First-principles data

tetradymite (Bi$_{2}$Te$_{2}$S), -1% [11-20] uniaxial strain
functional: rVV10
volume: 33 Å³ per atom
experiment: unstrained Bi2Te2S (R-3m): volume = 32.48 Å³/atom (diffraction)